According to DFT (PBE), PtCo₂Si₆ (space group Immm) has a density of states within about 0.2 eV of the Fermi level of 0.296 states/eV per atom.
At the DFT (PBE) level, TiO₂ (space group P3₂21) ((0001) in-plane biaxial strain of +1.6%) (remark: without LO-TO splitting) shows a highest zone-center phonon frequency of 942 cm⁻¹. Experiment gives unstrained TiO2 (rutile, P42/mnm) a highest zone-centre phonon of 826 cm⁻¹ (Raman).
According to MACE-MPA-0 (machine-learned potential), Fe₂GaAs (space group P2₁) has a bulk modulus of 115 GPa.
At the DFT (PBEsol) level, MgHgO2 (space group P3m1) (remark: without LO-TO splitting) shows a highest zone-center phonon frequency of 569 cm⁻¹.
At the r2SCAN meta-GGA level, a sheet of TlI shows an ionization potential of 5.48 eV.
According to DFT (PBEsol), olivine-type MgAl₂S₄ ((010) in-plane biaxial strain of +2.25%) has a theoretical smallest direct gap of 2.791 eV. Measurements on unstrained MgAl2S4 (Pnma) find a band gap of 4.33 eV (single crystal, 13 K, optical absorption).
At the DFT (PBE) level, PbSnNb2O6 (space group P4/mmm) (+2.4% biaxial strain in the (100) plane, other dimensions held) shows a density of states within about 0.2 eV of the Fermi level of 0.433 states/eV per atom.
At the RPBE level, Ta2ZnPb (space group Pmmm) (remark: doubtful) shows a mean Fermi velocity of 4.226 10⁵ m/s.
At the PBE+D3(BJ) level, TaSnTe₄ (space group P3m1) shows a density of 7.866 g/cm³, a mean distance to the nearest neighbour of 2.866 Å, a lattice constant a of 3.843 Å, a lattice constant c of 13.37 Å and a mean distance from the Ta site to its 6 nearest neighbours of 2.823 Å.
According to DFT (PBE), chalcostibite CuSbS₂ ((001) in-plane biaxial strain of -0.8%) has a volume of 21.1 Å³ per atom. Experimentally, unstrained CuSbS2 (Pnma) has a volume of 20.70 Å³/atom (diffraction).
According to r²SCAN+D3(BJ), β-ZrNCl has a lattice constant a of 3.604 Å, a lattice constant c of 27.56 Å, a density of 4.521 g/cm³, a mean distance to the nearest neighbour of 2.336 Å, a shortest distance from N to its first shell of neighbours of 2.130 Å and a longest distance from N to its first shell of neighbours of 2.167 Å. When ZrNCl (R-3m) is measured, a = 3.605, c = 27.672 Å (single crystal, single-crystal X-ray diffraction).
At the DFT (PBE) level, CsRbTiBr₃I₃ (space group C2) shows a theoretical smallest direct gap of 0.800 eV.